First-principles data

We ran PET-OMat-S (machine-learned potential) on fluorite-type PtSn<sub>2</sub> in Fm-3m (-2.4% (001) biaxial strain) and found that its lowest optical phonon at the zone centre (negative if imaginary) is 120.2 cm⁻¹. When GaAlN2 in P3m1 (+1.6% biaxial strain in the (0001) plane, other dimensions held) is calculated with GGA-PBEsol, the mean electron mass is 0.23 m_e. When L10 iron platinum is calculated with GGA-PBEsol, the lattice constant a is 2.686 Å, the lattice constant c is 3.717 Å, the density is 15.54 g/cm³, the mean distance to the nearest neighbour is 2.657 Å, the shortest distance from Pt to its first shell of neighbours is 2.657 Å and the longest distance from Pt to its first shell of neighbours is 2.686 Å. In experiments on it, a = 2.724, c = 3.72 Å (diffraction). In experiments on FePt (tetraferroplatinum, P4/mmm), the density is 15.07 g/cm³. We ran MACE-MPA-0 (machine-learned potential) on rhombohedral bismuth iron oxide in R3c (uniaxial strain ∥ [11-20]: +0.5%) (remark: not the ground state) and found that its energy relative to the unstrained cell is 0.132 meV/atom and its uniaxial stress, positive in tension is 0.651 GPa. We ran GGA-PBEsol on TiCrN in P3m1 (lattice fixed to that of TiWN) (remark: doubtful) and found that its resistivity times mean free path, ρλ (in the basal plane) is 13.59 10⁻¹⁶ Ω m² and its resistivity times mean free path, ρλ (along c) is 16.51 10⁻¹⁶ Ω m². We ran GGA-PBE on CaCo<sub>2</sub>CO in Fmmm and found that its volume is 14.6 Å³/atom. When Al2PCl2Br in P2/m (+1.5% shear strain between [001] and [010]) is calculated with LAK (remark: doubtful: the cell may not be fully relaxed), the computed smallest direct gap is 2.522 eV. When LiRuCd<sub>2</sub> in Fm-3m is calculated with PET-OMAD-S (machine-learned potential), the energy of formation is 0.09 eV/atom. We ran r²SCAN on CuPb3Se2Te2 in Pm and found that its volume is 30.8 Å³/atom. When In<sub>3</sub>GaAs<sub>4</sub> in R3m is calculated with GGA-PBEsol, the energy of formation is -0.21 eV/atom. We ran r2SCAN+D3(BJ) on BaPO<sub>2</sub>I in Cmcm and found that its hole mass (harmonic mean over directions) is 2.814 m_e. We ran MACE-MPA-0 (machine-learned potential) on dicalcium germanate in P2<sub>1</sub>/c and found that its energy of formation is -2.71 eV/atom. When LiVNBr in P-6m2 (at 6 GPa) is calculated with r²SCAN, the density of states within about 0.2 eV of the Fermi level is 0.222 states/eV per atom, the spin polarisation near the Fermi level is 82.77 % and the largest spin moment on one atom is 1.032 μB. We ran SCAN on KTiHf<sub>2</sub>O<sub>6</sub> in Amm2 and found that its net moment is 0.10 μB/atom. When WZrSi<sub>2</sub>O<sub>8</sub> in Pm is calculated with CHGNet 0.3.0 (machine-learned potential) (remark: without LO-TO splitting), the top optical phonon is 882 cm-1. We ran GGA-PBE on Sc<sub>2</sub>CoIrO<sub>6</sub> in C2/m and found that its lattice constant a is 9.106 Å, its lattice constant b is 5.365 Å, its lattice constant c is 5.111 Å, its density is 6.849 g/cm³, its mean distance to the nearest neighbour is 1.966 Å and its β of the conventional cell is 121.9 °.